* Rb2RuCl5Br (space group I4mm), (100) face, 10.6 Å thick film: r2SCAN net magnetic moment μ 0.2 μB per atom
* NiCuSb2 (space group P-3m1), (10-10) face, 7.0 Å thick film: r2SCAN density of states within about 0.2 eV of the Fermi energy 0.543 states/eV per atom
* ordered PtSe0.5STe0.5 (space group P1): optB88-vdW (remark: doubtful: it includes the strain energy of another functional's geometry) ΔH_mix relative to Pt2Se3Te (Cm) and Pt2S3Te (Cm) 11.21 meV per atom
* Cu3Nb2O8 (space group P-1), (010) face, 14.4 Å thick film: r2SCAN (remark: not the ground state; doubtful: the gap is so narrow that the bands may be crossed or inverted) calculated energy band gap 0.1 eV [measured: Cu3Nb2O8 (P-1): band gap = 2.5 eV (film, 145 nm, 295 K, UV-vis absorption edge)]
* YLuTa2O8 (space group C2), Ir_Ta (site 1 of 2), 1 of 4 replaced: r2SCAN cell parameter a 6.893 Å, b lattice parameter 10.89 Å, lattice constant c 5.040 Å, mean dopant-site bond length (CN = 4) 1.933 Å, per-atom volume change ΔV/V0 -0.067 %
* LaPtI (space group P-3m1), nanosheet, 2-layer: HSE06+D3 calculated Eg^dir 1.566 eV
* Nb8V2Mo (space group C2/m), (100) surface, 22.6 Å film: MACE-MPA-0 (machine-learned potential) specific surface energy 2.3 J/m^2
* Hf3Zr2CN4 (space group I4mm), (110) face, 9.1 Å thick film: PET-OMat-S (machine-learned potential) specific surface energy 1.2 J/m^2